Crystal  Symmetry  Case  Functional  Remark  Result  measured
GaVS2Se2  P-4m2  -4.5% biaxial strain in the (001) plane  PBE+D3(BJ)  -  total magnetic moment per atom 0.2 μ_B/atom  -
KO₃Br  R3m  -3% biaxial strain in the (0001) plane  PBEsol+D3  doubtful: it relaxed to a cell whose proportions differ from the given one's by over 8%  cell volume per atom 15 Å^3/atom  unstrained KO3Br (R3m): volume 16.95 Å³/atom (diffraction)
WS₂  P6₃/mmc  +2% biaxial strain in the (0001) plane, other dimensions held  PBE+D3(BJ)  -  frequency of the lowest Γ-point optical mode (negative values denote imaginary frequencies) 27.55 cm^-1; mean electronic dielectric constant ε_∞ 11.73; long-wavelength index of refraction (isotropic average) 3.425  unstrained WS2 (3R, R3m): electronic permittivity 19 (in the basal plane, 298 K, derived from reflectance at 0.83 um); unstrained WS2 (P63/mmc): refractive index 3.75 (at 1550 nm, in the basal plane, spectroscopic ellipsometry)
cubic ZrN  -  -  PET-OMAD-S (machine-learned potential)  -  cell volume per atom 12 Å^3/atom  volume 11.99 Å³/atom (diffraction)
Ag5Cu2Al5  P3m1  -  r2SCAN  -  DOS within ~0.4 eV of E_F 0.292 states/eV per atom  -
In₂AlN₃  P3m1  +2% biaxial strain in the (0001) plane  PBEsol+D3  -  conduction-band effective mass 0.08 m0  -
Zr₂TiN₃  C2/m  C2/m order with 50% unlike pairs  r2SCAN  doubtful: it includes the strain energy of another functional's geometry  ΔE_f -1.9 eV atom⁻¹  -
w-AlN  -  +1% uniaxial strain along [1-100], other dimensions held  PBEsol  -  frequency of the lowest Γ-point optical mode (negative values denote imaginary frequencies) 235.6 cm^-1; mean electronic dielectric constant ε_∞ 4.583  unstrained AlN (P63mc): electronic permittivity 4.6
In3AlP4  Pm  on the lattice of In3AlAs4  r2SCAN  -  conduction-band effective mass 0.08 m0  -
LiGaO₂  Pna2₁  -  PBEsol  -  lattice parameter along the a axis 5.401 Å; unit-cell parameter b 6.370 Å; cell parameter along the c axis 5.016 Å; ρ 4.182 g cm⁻³; nearest-neighbor distance averaged over all atoms 1.879 Å; shortest O–neighbor distance in the first coordination shell 1.850 Å  a = 5.395, b = 6.367, c = 5.005 Å (diffraction, on the paper's own axes), density 4.187 g/cm³ (orthorhombic, point group mm2, single crystal)
AuCo₂Sn  P-6m2  -  PW91  -  DOS within ~0.2 eV of E_F 1.185 states/eV per atom; average Fermi velocity 2.441 10⁵ m/s; electron spin polarization in an energy window around E_F -65.13 %; maximum local spin moment 1.335 μB  -
NiAuSn₈  C222  -  PBEsol  -  cell volume per atom 25 Å^3/atom  -
PtCoSi  F-43m  -  PBE  -  ρ 11.13 g cm⁻³; nearest-neighbor distance averaged over all atoms 2.391 Å; lattice parameter along the a axis 5.522 Å; mean distance d_avg of the 4 nearest atoms from the Co site 2.391 Å  -
GeF₂  Pnma  -1.5% biaxial strain in the (001) plane  PBE+D3(BJ)  -  cell volume per atom 16 Å^3/atom  unstrained GeF2 (P212121): volume 16.73 Å³/atom (diffraction)
B₂NP  P-3m1  -  rVV10  -  ΔE_f -0.2 eV atom⁻¹  -
Au₆GaSi₂  P-62m  -  PET-OMat-S (machine-learned potential)  without LO-TO splitting  highest phonon wavenumber at q = 0 (without LO–TO splitting) 188 cm^-1  -
TaHfN₂  P3m1  -  PBEsol  -  DOS within ~0.4 eV of E_F 0.585 states/eV per atom  -
Ba₂GaTaO₆  P4/mmm  -1.2% biaxial strain in the (100) plane  MACE-MPA-0 (machine-learned potential)  -  elastic strain energy 3.342 meV/atom; half-trace of the in-plane stress tensor (compression negative) -3.302 GPa  -
Zn₄S₃Se  Pm  -  r2SCAN  -  calculated electronic band gap 2.4 eV  -
InBN₂  P3m1  -  PET-OMat-S (machine-learned potential)  -  cell volume per atom 11 Å^3/atom  -
Al₄P₃As  Cm  +3.6% biaxial strain in the (001) plane  PBE  -  lattice parameter along the a axis 13.51 Å; unit-cell parameter b 4.073 Å; cell parameter along the c axis 6.664 Å; ρ 2.553 g cm⁻³; nearest-neighbor distance averaged over all atoms 2.419 Å; shortest P–neighbor distance in the first coordination shell 2.393 Å  -
D03 Fe₃Ga  -  on the lattice of Fe3Al  PBE  -  bulk modulus B_0 170 GPa  -
Mo3Re7  P3m1  at 2.5 GPa  PBEsol  -  DOS within ~0.2 eV of E_F 0.978 states/eV per atom  -
Li4NH  I41/a  -1% biaxial strain in the (100) plane  PBE0@PBE  -  calculated electronic band gap 3.7 eV  -